PET-OMat-S (machine-learned potential) predicts that Y2Cd3Si2 (C2/m) (remark: without LO-TO splitting) has a highest phonon wavenumber at q = 0 (without LO–TO splitting) of 405 cm⁻¹.

LDA gives SrVFeP2 (I-4m2) a magnetization M of 0.19 Bohr magnetons per atom.

HSE06 predicts that CsAlSe2 (C2/c) has a bulk modulus B0 of 13 GPa.

In the lab, Mg2GeO4 (Fd-3m) shows a volume of 10.01 Å³/atom (diffraction). r2SCAN gives Mg2GeO4 (Imma) a volume per atom of 10.2 Å^3/atom.

r²SCAN+rVV10 gives MnS6F2 (C2/m) (biaxially strained by -2.4% in the (010) plane) a magnetization M of 0.56 Bohr magnetons per atom.

PET-OMAD-S (machine-learned potential) gives Sn2Hg2SeTe3 (I4/mmm) a formation energy from the elements of -0.20 eV atom⁻¹.

HSE06 gives TiTaMoCo (F-43m) a lowest ω_opt(Γ) (< 0 if imaginary) of 187.5 cm⁻¹.

r²SCAN+SOC predicts that SrAg2S2 (C2/c) (remark: doubtful) has a directionally averaged hole effective mass (harmonic mean) of 0.777 m0.